Crystal & Space group & Functional & Volume [Å^3/atom] & experimental value \\
\hline
Ir2PdGa3 & P4/mmm & r2SCAN & 14.1 & - \\
CaAg2SiS3Se & P1, No. 1 & PBEsol & 21.2 & - \\
Ni5AuSn6 & R-3, No. 148 & PBEsol & 17.6 & - \\
Nb3Rh & Fm-3m, No. 225 & LDA & 16.0 & Nb3Rh (Pm-3n): volume = 16.73 Å³/atom (diffraction) \\